First-principles data

RuBr3 (C2/m); r2SCAN+rVV10; maximum site-projected spin moment: 0.791 μ_B; vs experiment: RuBr3 (BiI3-type honeycomb, R-3): ordered moment = 0.74 μB (for Ru, 3 K, neutron powder diffraction)
rhombohedral calcium vanadium oxide CaVO₂ (No. 166); HSEsol (remark: not the ground state); maximum site-projected spin moment: 2.386 μ_B
tetragonal CuGdOSe (No. 129), ε_[100] = +1.5%, uniaxial; r2SCAN; maximum site-projected spin moment: 6.911 μ_B; E(ε) − E(0): 1.740 meV/atom; uniaxial normal stress (compression negative): 2.222 GPa
tetragonal barium calcium ruthenium selenide Ba₂CaRuSe₆ (No. 87); mBEEF; maximum site-projected spin moment: 0.000 μ_B